DFT results

crystal & space group & system & method & remark & result & measured \\
\hline
Mo1 Pd1 Se4 & P2$_1$/c & - & r2SCAN meta-GGA & - & lattice parameter a 6.115 Å; lattice parameter b 6.197 Å; length of lattice vector c 6.219 Å; calculated density 7.304 g/cc; mean NN distance 2.513 Å; angle between the a and c axes of the conventional cell 90.01 deg & - \\
Ba2 Mg1 Mo1 O6 & P4/mmm & P4/mmm chemical order, 67% hetero-pairs & HSE06 hybrid DFT & doubtful: it includes the strain energy of another functional's geometry & relative energy vs. Fm$\bar{3}$m ordering 89.07 meV/atom & - \\
Y4Sn5Ge & C2/m & - & PET-MAD-S 1.6 (machine-learned potential) & - & cell volume per atom 26.4 A^3/atom & - \\
Ba1 Ca1 Fe1 O6 Sr1 & F$\bar{4}$3m & - & r2SCAN meta-GGA & - & lattice parameter a 8.140 Å; calculated density 5.133 g/cc; mean NN distance 2.084 Å & - \\
CuAu-I-type PtMn & - & uniaxial [100] strain of +1.5% & HISS & - & energy relative to the unstrained structure 1.938 meV/atom; stress along the uniaxial loading direction (positive for tension) 2.373 GPa & - \\
Cl2 O1 Ru1 & Immm & - & PBEsol+DMFT & - & highest long-lived on-site d-electron moment in the paramagnetic (PM) phase 0.037 μ_B; max. instantaneous d moment 1.506 μ_B; quasiparticle mass enhancement 1.181 & - \\
Ta3CrW2C3 & P3m1 & - & SCAN & - & D(E) averaged from about 0.2 eV below to about 0.2 eV above E$_F$ 0.370 states/eV per atom & - \\
ordered Cs$_2$CaCl$_2$I$_{0.5}$Br$_{1.5}$ & Amm2 & uniaxial [010] strain of -0.5% & HSE06 hybrid DFT & - & lattice parameter a 7.733 Å; lattice parameter b 7.681 Å; length of lattice vector c 18.58 Å; calculated density 3.371 g/cc; mean NN distance 3.079 Å; minimum distance from Cl to its nearest neighbors 2.721 Å & - \\
In3 V4 W1 & P4/mmm & - & r2SCAN meta-GGA & doubtful & D(E) averaged from about 0.2 eV below to about 0.2 eV above E$_F$ 0.845 states/eV per atom; near-E$_F$ spin polarization 43.21 %; highest spin magnetic moment among all atomic sites 2.434 μ_B & - \\
InGa2Sb3As6 & P3m1 & - & r2SCAN meta-GGA & - & D(E) averaged from about 0.4 eV below to about 0.4 eV above E$_F$ 0.303 states/eV per atom & - \\
Al1 Fe7 & I4/mmm & - & MEAM (force field) & - & cell volume per atom 11.9 A^3/atom & - \\
Cr1 S2 Sn1 & R$\bar{3}$m & parallel (FM) spin order & r2SCAN meta-GGA & - & net magnetic moment μ 0.73 Bohr magnetons per atom & - \\
Au4 Pb1 & I4/mmm & - & r2SCAN meta-GGA & doubtful & length of lattice vector c 5.149 Å & - \\
Al1 Co2 Ti1 & P4/mmm & - & HSE06 hybrid DFT & - & enthalpy of formation -0.29 eV per atom & Al1 Co2 Ti1 (Fm-3m): formation enthalpy -220 kJ/mol (powder, 298 K, high-temperature direct synthesis calorimetry) \\
Al1 Co7 & Fm$\bar{3}$m & biaxially strained by +1.6% in the (001) plane & PBEsol+SOC & - & net magnetic moment μ 1.26 Bohr magnetons per atom & - \\
C$_{20}$H$_{12}$N$_4$NiS$_8$ & P$\bar{1}$ & 4 GPa & rVV10 & - & first-shell C bond distance (max.) 1.499 Å; change in cell volume -14.79 % & - \\
Cu1 F6 Sr2 & Cmce & - & r2SCAN meta-GGA & - & calculated band-gap energy 2.51 eV & - \\
As2 Bi1 Cd4 K4 Sb1 & I4mm & biaxially strained by -3.6% in the (110) plane & HLE16 & - & calculated band-gap energy 0.60 eV & - \\
Mg4 Ni1 O5 & C2/m & uud state & PBEsol+U & - & highest spin magnetic moment among all atomic sites 1.659 μ_B; ΔE with respect to the FM-start solution 2.947 meV per Ni atom & - \\
Bi1 S3 Sc1 Se2 Sn2 & Cm & biaxially strained by +1.2% in the (001) plane & HSE06 hybrid DFT & - & lattice parameter a 13.09 Å; lattice parameter b 5.790 Å; length of lattice vector c 9.333 Å; calculated density 4.989 g/cc; mean NN distance 2.614 Å; minimum distance from Sc to its nearest neighbors 2.517 Å & - \\
Br4 Cs1 F2 K1 V1 & I$\bar{4}$m2 & in the unit cell of CsRbVF$_2$Br$_4$ & GGA-PBEsol & - & net magnetic moment μ 0.11 Bohr magnetons per atom & - \\
Mg3 Pb1 S6 Zn2 & P1 & - & GGA-PBEsol & - & enthalpy of formation -1.00 eV per atom & - \\
F6 Nb1 V1 & I4/mmm & - & MACE-MPA-0 (machine-learned potential) & - & cell volume per atom 17.0 A^3/atom & - \\
Ba1 Cs2 S4 Zn2 & C2/m & - & GGA-PBEsol & - & calculated density 4.216 g/cc; mean NN distance 2.644 Å; lattice parameter a 16.34 Å; lattice parameter b 4.137 Å; length of lattice vector c 8.380 Å; angle between the a and c axes of the conventional cell 113.0 deg & - \\
YCo2NiGa4 & R-3m & -1.5% uniaxial strain along [0001] & r2SCAN meta-GGA & - & calculated band-gap energy 0.00 eV & - \\
Y4CoNi3Ga8 & Cm & - & SevenNet-l3i5 (machine-learned potential) & - & enthalpy of formation -0.64 eV per atom & - \\
Ge2 O6 Sn1 Zr1 & P4/mmm & - & DFT-LDA & - & enthalpy of formation -1.85 eV per atom & - \\
bismuthinite (bismuth trisulfide) & Pnma & - & r2SCAN+D3(BJ) & - & enthalpy of formation -0.50 eV per atom & formation enthalpy -143.1 kJ/mol (bismuthinite) \\
NbPtCu4 & F-43m & - & BLYP & - & D(E) averaged from about 0.2 eV below to about 0.2 eV above E$_F$ 0.591 states/eV per atom & - \\
Cl1 F3 Ti1 & Pm$\bar{3}$m & - & LAK & doubtful: the run may have ended in a false, metastable or unconverged electronic or spin state & D(E) averaged from about 0.2 eV below to about 0.2 eV above E$_F$ 1.420 states/eV per atom; near-E$_F$ spin polarization 10.62 % & - \\
CdO & Fm-3m & on the lattice of CaO & optPBE-vdW & - & calculated band-gap energy 0.00 eV & unstrained CdO (Fm-3m): band gap 0.84 eV (100 K, thermoreflectance) \\
Co1 Fe9 Mn2 & P$\bar{6}$m2 & - & GGA-PBEsol & doubtful & D(E) averaged from about 0.4 eV below to about 0.4 eV above E$_F$ 1.298 states/eV per atom & - \\